Computed values

When Bi₂InSbTe₆ (Pm, no. 6) is calculated with PBE+D3, the ΔHf is -0.24 eV/atom.

We ran PBE on TiTaRu₂ (100) (Pmma, no. 51) (4.4 Å film) and found that its mean NN distance is 2.549 Å, its slab thickness between the outermost nuclei is 2.163 Å and its smallest interatomic separation is 2.536 Å.

When HfZrO₄ (010) (Pc, no. 7) (15.1 Å film) is calculated with LDA (remark: doubtful: it includes the strain energy of another functional's geometry), the surface energy σ is 2.20 J m⁻².

When the (11-20) surface of Zn2SSe (P3m1) (7.9 Å film) is calculated with HSE06@PBE, the EA is 3.42 eV.

We ran BLYP on a neutral In-on-Al antisite in CuPt-ordered InAlP2 (R3m) (28-atom cell, from the pure elements) (remark: doubtful: it includes the strain energy of another functional's geometry) and found that its formation enthalpy is 1.56 eV.

When the (11-20) surface of InAlO3 (R3m) (9.7 Å film) is calculated with PBEsol, the EA is 4.36 eV.

When ZrGeO₄ (100) (I4̄m2, no. 119) (7.6 Å film) is calculated with PBEsol, the EA is 3.88 eV.

When Cs₂Se₃ (100) (Cmc2₁, no. 36) (8.1 Å film) is calculated with PBE0@PBE, the calculated lowest direct band-gap energy E_dir is 2.711 eV.

We ran PBEsol on a neutral In-on-Ga antisite (site 2 of 2) in InGa5As6 (P31m) (36-atom cell) and found that its mean radial displacement of the defect's first coordination shell (positive outward) is 0.133 Å and its displacement d_max of the most displaced host atom is 0.145 Å.

We ran PBE on the (110) surface of VNiSi (F-43m) (7.7 Å film) (remark: doubtful: it includes the strain energy of another functional's geometry) and found that its surface energy σ is 2.05 J m⁻².

We ran PBE on NbN (P-62m) (remark: doubtful) and found that its density of electronic states g(E) within roughly 0.4 eV on either side of the Fermi level is 0.146 states/eV per atom.

When ZrTiSiGe (Pm) is calculated with PBEsol, the unit-cell edge length a is 5.199 Å, the b is 3.724 Å and the lattice parameter c is 13.61 Å.

We ran PBE on PtPdAuIn (Pmm2, no. 25) and found that its ΔHf is -0.31 eV/atom.

When Si₃C₂Sn (P1, no. 1) is calculated with r2SCAN, the calculated bandgap is 0.00 eV.

When SbBr₃ (R3̄, no. 148) is calculated with PBE+D3(BJ), the mean atomic volume is 33.7 Å^3/atom. When SbBr3 (P212121) is measured, the volume is 34.39 Å³/atom (diffraction).

When Hf₈Al₃Ge (P422, no. 89) is calculated with PBEsol, the density of electronic states g(E) within roughly 0.4 eV on either side of the Fermi level is 0.831 states/eV per atom.